Simulation summary

tetragonal Y₂Ge₂O₇ (yttrium pyrogermanate) in P4₃2₁2, no. 96, ion: Cu, by: interstitial, directions: 1 by r2SCAN (on a learned potential's structures, which DFT didn't relax again where its forces were small, with any size correction from that potential's own relaxations) => interstitial Cu migration barrier along the lowest-energy path 1.281 eV
Hf3Se2 in P63/mmc by r2SCAN+D4 => volume per atom 20.1 A^3/atom
orthorhombic Cu₅Ni₅Ce₂ in Pmmm, no. 47 by DFT (r2SCAN) (remark: the magnetic order is undecided) => largest local moment 0.77 Bohr magnetons, magnetization 0.05 T, magnitude of the spin polarization at the Fermi level 30 %, E(lowest non-FM order) − E(FM) -2 meV per magnetic atom
rhombohedral Al₂Ir₃Ti₃ in R3m, no. 160 by DFT (r2SCAN) => G 117 GPa, E 296 GPa
LiTl7Sn8P8S32 in P1 by HSEsol => net magnetization 0.00 Bohr magnetons per atom
tetragonal Zr₃HfO₈ in I4̄2m, no. 121, (112)-oriented surface by band alignment (HSE06, as a correction to r2SCAN) => conduction-band discontinuity ΔEC with respect to GaAs (HSE06 hybrid functional) 1.55 eV, Ev(GaAs) − Ev at the HSE06 level 2.96 eV, HSE06 limiting barrier height from GaAs at the most stable surface 1.55 eV
LiPrW2O8 in P-1 by DFT (r2SCAN) => mass density 6.78 g cm⁻³, decomposition energy (negative if stable) -10 meV per atom
L21 SnHfCo₂ by DFT (r2SCAN) => bulk modulus K 171 GPa
tetragonal Al₁₁Sr₈TlO₂₄Se₂ in P4̄, no. 81 by hybrid DFT (HSE06) => net magnetization 0.00 Bohr magnetons per atom
wurtzite-derived Mg₂SbN₃ in Cmc2₁, no. 36, (201)-oriented surface by DFT (r2SCAN) (remark: may be polar) => surface formation energy 1.61 J m⁻²
cubic InY₃C in Pm3̄m, no. 221, (110)-oriented surface by DFT (r2SCAN) => work function 2.27 eV
tetragonal HgLi₂SiSe₄ in I4̄2m, no. 121 by r2SCAN+rVV10 => G 16 GPa, E 43 GPa
monoclinic AcAs₅ in P2₁/m, no. 11, (100)-oriented surface by DFT (r2SCAN) => r2SCAN-calculated energy of nondissociative adsorption of CH₄ -0.19 eV
tetragonal SnHf₃ in I4/mmm, no. 139, (112)-oriented surface by r2SCAN+rVV10 => surface formation energy 1.80 J m⁻²
Nd3B2N4 in Immm by DFT (r2SCAN) => G 95 GPa, E 238 GPa
rhombohedral Zn₄KSb₃O₁₂ in R3, no. 146 by DFT (r2SCAN) => G 52 GPa, E 138 GPa
1T-NiTe2 in P-3m1 by r2SCAN+rVV10 => exfoliation energy normalised by in-plane area 36.0 meV/Å², non-dispersion part of the exfoliation energy 16.36 meV/Å²
orthorhombic RuCoMn₆ in Cmmm, no. 65, (221)-oriented surface by RPBE => energy of hydrogen adsorption with the revised Perdew–Burke–Ernzerhof (RPBE) functional -0.64 eV, ΔE_OH* (RPBE) -0.85 eV, RPBE adsorption energy of H relative to that of OH 0.21 eV
tetragonal HgPr₂Si₂ in P4/mbm, no. 127, (310)-oriented surface by DFT (r2SCAN) => surface formation energy 1.04 J m⁻²
La3Ni3Zn in Cmcm by r2SCAN+rVV10 => elongation of the crystal's equilibrium form 1.2, equilibrium crystal shape (ECS) flatness 1.01, percentage of total facet area from the dominant form in the equilibrium morphology 19.2 %, Wulff-averaged surface energy 1.13 J m⁻², energy of formation of a 5 nm nanocrystal -0.114 eV per atom, sphericity of the Wulff shape 0.95
tetragonal AgLuS₂ in I4₁/amd, no. 141 by r2SCAN+rVV10 => ΔHf -1.50 eV per atom
tetragonal Ni₃Fe₅ in P4/mmm, no. 123 by RPBE (remark: on (104)) => DFT-RPBE potential of zero charge (pzc) -0.15 V, areal double-layer capacitance Cdl from DFT-RPBE 25.7 μF/cm²
monoclinic Mg₄Cu₈Ge₄NTe₁₅ in Cm, no. 8, (310)-oriented surface by DFT (r2SCAN) => surface formation energy 0.39 J m⁻²
CdZn3Se4 in P-43m by G0W0 from r2SCAN => calculated G₀W₀ quasiparticle band gap 2.42 eV; vs lab value: CdZn3Se4 (alloy, F-43m): band gap 2.46 eV (film, 15 K, photoluminescence)